At the DFT-r2SCAN level, Bi₅Ir₂O₁₂ (C2/m) shows a bulk modulus of 120 GPa.
According to DFT-r2SCAN, TiCo6Ge6 (P6/mmm) has a shear modulus of 113 GPa and a Young's modulus of 283 GPa.
According to DFT-HSE06, AuAsS (Pca21) has a theoretical band gap of 0.72 eV.
At the the RPA on a reaction (on r2SCAN's orbitals, with some energies from r2SCAN) level, chalcopyrite MgSnAs₂ (remark: with the correction of another form of a product) shows an energy to give off solid As by the RPA of 0.26 eV per As atom.
According to DFT-r2SCAN, orthorhombic ZnGeN₂ has a bulk modulus of 186 GPa.
According to r2SCAN+rVV10, CuCd₂AlTe₄ (I4̄2m) has a volume of 30.6 Å³ per atom.
According to an independent-particle absorption spectrum (r2SCAN, shifted to G0W0's gap), Li₄P₂O₇ (P1̄) (gap: G0W0, wavelength: 150, thickness: 500) has a theoretical height of the onset of absorption above the band gap of 0.76 eV, a refractive index at 150 nm of 1.61 and a birefringence at 150 nm of 0.014.
At the DFT-r2SCAN level, HfSiSe (P4/nmm) shows a volume of 19.3 Å³ per atom. Measurements on HfSiSe (P4/nmm) find a volume of 18.27 Å³/atom (diffraction).
According to HSE06 with spin-orbit coupling, Ba₃Ag₄As₄ (Immm) has a theoretical band gap of 0.00 eV.
According to diffusion Monte Carlo on cohesion (with LDA's fixed nodes, against r2SCAN+rVV10), CaSb₂F₈ (C2/m) has a correction by diffusion Monte Carlo to the cohesive energy of -0.12 eV per atom.
At the r2SCAN, quasi-harmonic to first order level, InTaS₂ (P6̄m2) shows a mean linear thermal expansion at 300 K by r2SCAN of 15.7 10⁻⁶/K, a mean linear thermal expansion from 300 to 1000 K by r2SCAN of 16.7 10⁻⁶/K, a mean Grüneisen parameter at 300 K by r2SCAN of 1.42 and a thermal pressure coefficient at 300 K by r2SCAN of 2.54 MPa/K.
At the r2SCAN+rVV10 level, Mg₂Cd₂Te₃Se (Cm) shows a shear modulus of 14 GPa and a Young's modulus of 38 GPa.